Simulation summary

Crystal; Space group; System; Functional; Remark; Result; experiment
Sr₂Fe₃O₃S₂; Pbam; -; DFT (r2SCAN); -; "electronic density of states near the Fermi level (within about 0.4 eV) 0.258 states/eV per atom; spin polarization P close to the Fermi level -87.04 %; maximum local spin moment 3.497 μB"; ordered moment = 3.75 μB (for Fe, 2 K, neutron powder diffraction)
TiPd₃; I4/mmm; -; hybrid DFT (HSE06); -; electronic density of states near the Fermi level (within about 0.4 eV) 0.349 states/eV per atom; -
D019 Ti₃Sn; P6₃/mmc; Ga_{Sn}, 1 of 6 replaced; vdW-DF; -; electronic density of states near the Fermi level (within about 0.4 eV) 1.201 states/eV per atom; -
Mg₂NbRh₄In; P4/mmm; neutral In_{Nb}, simulation box of 32 atoms; DFT-PBEsol; -; electronic density of states near the Fermi level (within about 0.4 eV) 0.273 states/eV per atom; -
La₂PdSi₃; Fmmm; Ba_{La} (next to 4 Pd and 8 Si), 1 of 8 replaced; DFT-PBEsol; -; electronic density of states near the Fermi level (within about 0.4 eV) 0.452 states/eV per atom; -
TiCu₃Zn₄; P4/mmm; Au_{Cu} (site 2 of 3), 1 of 12 replaced; hybrid DFT (HSE06); -; electronic density of states near the Fermi level (within about 0.4 eV) 0.383 states/eV per atom; -
Hf₁₀In₃Sb₃; P6̄2m; Sn_{In}, 1 of 6 replaced; DFT (r2SCAN); -; electronic density of states near the Fermi level (within about 0.4 eV) 0.583 states/eV per atom; -
TiMoSiC₃; P3m1; N_{C} (site 1 of 6), 1 of 18 replaced; r2SCAN+rVV10+SOC; -; electronic density of states near the Fermi level (within about 0.4 eV) 0.354 states/eV per atom; -
Mg3Au2Zn2; Cmmm; neutral H interstitial, 28-atom cell; AM05; doubtful; electronic density of states near the Fermi level (within about 0.4 eV) 0.256 states/eV per atom; -
Y₂Ni₃IrGe₄; P4̄m2; -; DFT (r2SCAN); -; electronic density of states near the Fermi level (within about 0.4 eV) 0.448 states/eV per atom; -
Zr₂Ni₄GaSb; P3̄m1; neutral Vac_{Sb}, simulation box of 32 atoms; r2SCAN+rVV10; -; electronic density of states near the Fermi level (within about 0.4 eV) 0.538 states/eV per atom; -
Sr₅InGe₂; Fmmm; neutral Vac_{Sr} (14-fold site), simulation box of 32 atoms; hybrid DFT (HSE06); -; electronic density of states near the Fermi level (within about 0.4 eV) 0.698 states/eV per atom; -
CaRhP; P2₁3; C_{P}, 1 of 8 replaced; DFT (r2SCAN); -; electronic density of states near the Fermi level (within about 0.4 eV) 0.353 states/eV per atom; -
TiVMo6; P4/mmm; W substituting for V, 1 in 4; DFT-PBEsol; -; electronic density of states near the Fermi level (within about 0.4 eV) 0.613 states/eV per atom; -
Zr7TaC4N4; Pm; neutral C vacancy (site 3 of 4), 32-atom cell; DFT-PBEsol; -; electronic density of states near the Fermi level (within about 0.4 eV) 0.305 states/eV per atom; -
IrCoPt; I4mm; Au_{Ir}, 1 of 18 replaced; DFT-PBEsol; -; "electronic density of states near the Fermi level (within about 0.4 eV) 1.234 states/eV per atom; spin polarization P close to the Fermi level -1.96 %; maximum local spin moment 1.672 μB"; -
Co₃NiO₈; R3̄m; neutral Ni_{Co}, simulation box of 24 atoms; DFT (r2SCAN); doubtful: the cells may differ in a second way, such as a distortion that only some of them made, so their differences needn't come from the stated change; "electronic density of states near the Fermi level (within about 0.4 eV) 0.225 states/eV per atom; spin polarization P close to the Fermi level -75.82 %; maximum local spin moment 0.924 μB"; -
LaRhAl11; P-1; neutral Al vacancy (next to 12 Al, 1 La and 1 Rh), 26-atom cell; DFT (r2SCAN); -; electronic density of states near the Fermi level (within about 0.4 eV) 0.385 states/eV per atom; -
PtAuAg₂; Pmm2; neutral Vac_{Ag} (next to 6 Ag, 2 Au and 4 Pt), simulation box of 32 atoms; DFT (r2SCAN); -; electronic density of states near the Fermi level (within about 0.4 eV) 0.365 states/eV per atom; -
Pd₃In; Pm3̄m; Bi_{Pd}, 1 of 24 replaced; hybrid DFT (HSE06); -; electronic density of states near the Fermi level (within about 0.4 eV) 0.282 states/eV per atom; -
Sc₈SnSb₅; I4̄; As_{Sb} (site 1 of 2), 1 of 10 replaced; r2SCAN+SOC; -; electronic density of states near the Fermi level (within about 0.4 eV) 0.912 states/eV per atom; -
Y₆AsSb₅; C2/m; neutral Y_{Sb} (site 2 of 3), simulation box of 36 atoms; hybrid DFT (HSE06); -; electronic density of states near the Fermi level (within about 0.4 eV) 0.271 states/eV per atom; -
LiSr₃IrO₆; R3̄c; -; DFT (LDA); -; "electronic density of states near the Fermi level (within about 0.4 eV) 0.461 states/eV per atom; spin polarization P close to the Fermi level -28.64 %; maximum local spin moment 1.025 μB"; -
hexagonal BaFeO₃; -; Cd_{Fe} (site 2 of 2), 1 of 6 replaced; BEEF-vdW; -; "electronic density of states near the Fermi level (within about 0.4 eV) 0.273 states/eV per atom; spin polarization P close to the Fermi level -37.09 %; total spin moment per cell 17.58 μB; maximum local spin moment 3.606 μB"; -